First-principles data

VGaO3 (P63/mmc, no. 194) by SevenNet-0 (machine-learned potential) -> volume 10.9 Å³ per atom
Ag5AuCu10 (Immm, no. 71) by GAM -> volume 15.1 Å³ per atom
Ti3Rh4Au (R-3m) by DFT (r2SCAN) -> volume 14.8 Å³ per atom
ordered AmAs0.25P0.75 (Pm-3m, no. 221) by DFT-PBEsol -> volume 22.9 Å³ per atom
LaWN2 (C2/m, no. 12) by DFT-PBEsol (remark: doubtful: it relaxed to a cell whose proportions differ from the given one's by over 8%) -> volume 14.0 Å³ per atom
Sc6Fe3Zn3B2C (C2/m) by DFT-PBEsol -> volume 15.3 Å³ per atom
CuPdAu7 (P312, no. 149) by DFT-PBEsol -> volume 16.4 Å³ per atom
AgAl (P4/nmm) by EAM (force field) -> volume 16.8 Å³ per atom; vs expt.: AgAl (R-3m): volume 17.18 Å³/atom (diffraction)
Fe14CoNi (I4/mmm, no. 139) by vdW-DF2 -> volume 12.3 Å³ per atom
SnCSi6 (I212121, no. 24) by GFN1-xTB (tight binding) -> volume 19.4 Å³ per atom
B3 AlP by DFT-PBEsol -> volume 20.5 Å³ per atom
AuCuSi (F-43m) by DFT-PBEsol -> volume 15.6 Å³ per atom
Ag3AsS4 (Pmn21, no. 31) by DFT (r2SCAN) -> volume 22.5 Å³ per atom; vs expt.: volume 22.33 Å³/atom (diffraction)
As3Te4 (C2/m) by r2SCAN+D3(BJ) -> volume 27.9 Å³ per atom
Sb3AsS6 (P21/m, no. 11) by SevenNet-l3i5+D3(BJ) (machine-learned potential) -> volume 23.5 Å³ per atom
KAt (Fm-3m) by TM -> volume 45.9 Å³ per atom